compound, symmetry, case, method, remark, result, expt.
PdBe2, Pnma, -, r²SCAN, -, formation energy -0.43 eV per atom, -
SmNiB4, Pbam, "(121) surface, ISPIN = 1", r²SCAN, -, surface energy 1.83 J/m², -
Cu2B2SeS3, C2, -, DD-RSH-CAM with spin-orbit coupling, -, theoretical band gap 2.87 eV, -
SiAs3, R-3m, -, r²SCAN, -, bulk modulus 23 GPa, -
strontium nickelate, C2/m, "(100) surface, ISPIN = 1", r2SCAN+U+rVV10, -, surface energy 1.12 J/m², -
silicon carbide, P42/mnm, -, r²SCAN, -, formation energy -0.21 eV per atom, "SiC (cubic, beta, F-43m): formation enthalpy = -65.3 kJ/mol (298.15 K)"
ordered CuSiAs1.5P0.5, Pmn21, -, "r2SCAN, from the Fermi surface", -, mean plasma frequency 3.31 eV, -
TiTaO2, R-3m, gap: HSE06, "r2SCAN, with independent particles", -, thickness for an optical density of 3 at 193 nm 67 nm; film's refractive index n at 193 nm 1.73; film's extinction coefficient k at 193 nm 1.60, -
Na2CN2, C2/m, (001) surface, r²SCAN, -, surface energy 0.41 J/m², -
CdZnSe2, P-4m2, temperature: 300, Boltzmann equation in r2SCAN, -, "mean lattice thermal conductivity in r2SCAN at 300 K 7 W/(m K); lattice thermal conductivity in its worst direction at 300 K by the Boltzmann equation in r2SCAN 6.62 W/(m K); ratio of the best direction's lattice thermal conductivity to the worst's at 300 K by the Boltzmann equation in r2SCAN 1.09; mean width of the phonons, as a share of their frequency, at 300 K by the Boltzmann equation in r2SCAN 1.82 %; share of the lattice thermal conductivity that is tunnelling between modes at 300 K by the Boltzmann equation in r2SCAN 1.24 %", -
AgCu2PSe4, I-4, (121) surface, r²SCAN, may be polar, surface energy 0.31 J/m², -
NaLiGeP2, P2/m, (001) surface, r²SCAN, -, surface energy 0.48 J/m², -
TlLaTeSe, F-43m, temperature: 300, r2SCAN+rVV10, -, lattice thermal conductivity in its best direction at 300 K by the Boltzmann equation in r2SCAN 0.90 W/(m K); mean lattice thermal conductivity with one isotope of each element at 300 K by the Boltzmann equation in r2SCAN 0.91 W/(m K); share of the heat-carrying phonons' scattering that is by four-phonon collisions at 300 K by the Boltzmann equation in r2SCAN 10.9 %; free path beyond which half of the heat is carried at 300 K by the Boltzmann equation in r2SCAN 29.7 nm; lattice thermal conductivity along a at 300 K by the Boltzmann equation in r2SCAN 0.90 W/(m K); lattice thermal conductivity along b at 300 K by the Boltzmann equation in r2SCAN 0.90 W/(m K), -
Ag6GeO4(SO4), I41/amd, -, r²SCAN, -, formation energy -0.86 eV per atom, -
α-silicon nitride, -, -, HSE06, -, theoretical least direct gap 6.21 eV; density 3.19 g/cm³; energy above competing phases -509 meV/atom, "optical gap = 5.6 eV (powder, diffuse reflectance edge), density = 3.18 g/cm³ (α hexagonal, theoretical density)"
scandium borate, Cmcm, -, r²SCAN, -, bulk modulus 153 GPa, ScBO3 (R-3c): bulk modulus = 166 GPa (synchrotron powder XRD in a diamond anvil cell at room temperature)